Calculated properties

monoclinic ordered Rb0.5K0.5O (C2/c, no. 15) (+2.25% uniaxial strain along [001]) was studied in HSE06, where its average volume per atom equals 21.0 Å^3/atom.
Within HSE06, trigonal cesium cadmium bismuth chloride CsCdBiCl6 (P312, no. 149) is found to have an average volume per atom of 36.9 Å^3/atom.
monoclinic SiS2 (P21/c, no. 14) was studied in PET-OMAD-S+D3(BJ) (machine-learned potential), where its average volume per atom equals 20.9 Å^3/atom. Experimentally, SiS2 (I-42d) has a volume of 21.34 Å³/atom (diffraction).
SrMg2H6 (P-31m) was studied in PET-OMat-S+D3(BJ) (machine-learned potential), where its average volume per atom equals 12.6 Å^3/atom.
monoclinic Be2Hg2SeS3 (Pm, no. 6) was studied in optPBE-vdW, where its average volume per atom equals 20.9 Å^3/atom.
tetragonal Fr4Na4Te3Se (I4mm, no. 107) (+2% uniaxial strain along [110]) was studied in PET-MAD-S 1.6 (machine-learned potential), where its average volume per atom equals 40.1 Å^3/atom.
Within GGA-PBEsol, Sc2Pd2AgAu (Amm2) is found to have an average volume per atom of 17.1 Å^3/atom.
Within SevenNet-l3i5 (machine-learned potential), monoclinic potassium cadmium tin sulfide K2CdSnS4 (C2, no. 5) (+0.8% uniaxial strain along [010]) is found to have an average volume per atom of 30.0 Å^3/atom.
monoclinic scandium indium aluminum nitride ScInAl2N4 (Cm, no. 8) was studied in PET-OMat-S (machine-learned potential), where its average volume per atom equals 10.5 Å^3/atom.
monoclinic Fe-Co-Pt compound Fe2CoPt3 (P2/m, no. 10) was studied in GGA-PBEsol, where its average volume per atom equals 13.3 Å^3/atom.
Within r²SCAN, orthorhombic ordered Fe2Sb0.5As0.5 (Imma, no. 74) (remark: doubtful) is found to have an average volume per atom of 15.3 Å^3/atom.
Within PET-OMAD-S (machine-learned potential), hexagonal magnesium nitride Mg3N2 (P63/mmc, no. 194) is found to have an average volume per atom of 12.6 Å^3/atom.
Within PET-OMat-S+D3(BJ) (machine-learned potential), orthorhombic Ba2Mg2SeS3 (Pmm2, no. 25) (+2% uniaxial strain along [001]) is found to have an average volume per atom of 26.0 Å^3/atom.
Within PET-OMat-S (machine-learned potential), tetragonal Li2RbPSe4 (I-42m, no. 121) is found to have an average volume per atom of 26.7 Å^3/atom.
Within PET-OMat-S (machine-learned potential), tetragonal Sc2Zr2CoNiZn2 (I4mm, no. 107) (at 8 GPa) is found to have an average volume per atom of 16.1 Å^3/atom.
Within optB88-vdW, hexagonal strontium gold arsenide SrAuAs (P-6m2, no. 187) is found to have an average volume per atom of 25.6 Å^3/atom.
orthorhombic K2OsO2Br2Cl2 (Fmmm, no. 69) was studied in r²SCAN, where its average volume per atom equals 25.4 Å^3/atom.
Within GGA-PBEsol, cubic Mg-Pd-Ag compound Mg2PdAg (Fm-3m, no. 225) is found to have an average volume per atom of 16.6 Å^3/atom.
trigonal copper hafnium phosphide Cu2HfP2 (P-3m1, no. 164) was studied in GGA-PBEsol, where its average volume per atom equals 14.8 Å^3/atom.
Within GGA-PBEsol, tetragonal Mg-La compound MgLa2 (P4/mmm, no. 123) is found to have an average volume per atom of 31.3 Å^3/atom.
Within SOGGA, Sr3CaF8 (I4/mmm) is found to have an average volume per atom of 15.3 Å^3/atom.
rutile TiO2 (P42/mnm, no. 136) was studied in PET-OMAD-S (machine-learned potential), where its average volume per atom equals 10.3 Å^3/atom. When TiO2 (P42/mnm) is measured, the volume is 10.39 Å³/atom (diffraction).
Nb2SiSb3 (P-4m2) was studied in r²SCAN-L, where its average volume per atom equals 20.5 Å^3/atom.
Within r²SCAN+D3(BJ)-ATM, trigonal indium gallium aluminum nitride In3GaAl2N6 (P3m1, no. 156) (-1.2% biaxial strain in the (0001) plane) is found to have an average volume per atom of 12.8 Å^3/atom.
Within LDA, rhombohedral scandium yttrium oxide ScYO3 (R-3, no. 148) is found to have an average volume per atom of 12.4 Å^3/atom.
Within LDA, 4H hexagonal Ag (+2.4% uniaxial strain along [11-20]) is found to have an average volume per atom of 16.2 Å^3/atom. As measured, unstrained Ag (P63/mmc) has a volume of 18.04 Å³/atom (diffraction).
B3PAsSb (Cm) (-0.8% uniaxial strain along [100]) was studied in GGA-PBEsol, where its average volume per atom equals 14.1 Å^3/atom.
triclinic AgGeSiAsP2 (P1, no. 1) was studied in HSE06, where its average volume per atom equals 21.0 Å^3/atom.
Within HISS, CrB-type NiB (-1.5% uniaxial strain along [010]) is found to have an average volume per atom of 7.7 Å^3/atom. As measured, unstrained NiB (Cmcm) has a volume of 8.02 Å³/atom (diffraction).
Within GGA-PBEsol, RuSn2 (I4/mcm) is found to have an average volume per atom of 19.2 Å^3/atom. Experiment gives it a volume of 19.37 Å³/atom (diffraction).
trigonal Ga2AlAsSb2 (P3m1, no. 156) (+2.25% uniaxial strain along [0001]) was studied in LAK, where its average volume per atom equals 28.9 Å^3/atom.
hexagonal VSi2 (+1.2% uniaxial strain along [11-20]) was studied in GGA-PBEsol, where its average volume per atom equals 12.6 Å^3/atom. When unstrained VSi2 (P6422) is measured, the volume is 12.82 Å³/atom (diffraction).